First-principles data

In2SbAs [P-4m2]
functional: DFT-PBEsol
atomic volume: 31.4 Å³ per atom

B3 Cr1 Fe2 [Amm2, orthorhombic]
functional: DFT-PBEsol
atomic volume: 8.0 Å³ per atom

Cd1 Mg14 Sb1 [P-6m2, hexagonal]
functional: optB88-vdW
atomic volume: 22.6 Å³ per atom

Al1 As1
functional: GFN1-xTB (tight binding)
atomic volume: 21.7 Å³ per atom
experimental value: volume = 22.67 Å³/atom (diffraction)

Sr2Tl2NP [Pmmm], at 0.5 GPa
functional: DFT-PBEsol
atomic volume: 26.8 Å³ per atom

B2 IrAl [Pm-3m, cubic], under 5 GPa pressure
functional: PET-OMAD-S (machine-learned potential)
atomic volume: 13.1 Å³ per atom

Ag2CuSn [Pmm2]
functional: PET-OMAD-S (machine-learned potential)
atomic volume: 16.8 Å³ per atom

HfSe2 [Pa-3]
functional: optB88-vdW
atomic volume: 24.1 Å³ per atom

rutile HfO2 [P4_2/mnm, tetragonal], uniaxially strained by +3% along [110]
functional: DFT-PBEsol
atomic volume: 12.8 Å³ per atom
experimental value: unstrained HfO2 (P21/c): volume = 11.53 Å³/atom (diffraction)

Ta2NbC3 [P-6m2], -2% uniaxial strain along [0001]
functional: DFT-PBEsol
atomic volume: 12.8 Å³ per atom

EuBi2O4Br [P4/mmm], +2.4% biaxial strain in the (001) plane
functional: DFT-PBE
atomic volume: 18.9 Å³ per atom
experimental value: unstrained EuBi2O4Br (P4/mmm): volume = 17.46 Å³/atom (diffraction)

Cd1 Pb1 S1 Se1 [R3m, rhombohedral]
functional: DFT-PBEsol
atomic volume: 23.9 Å³ per atom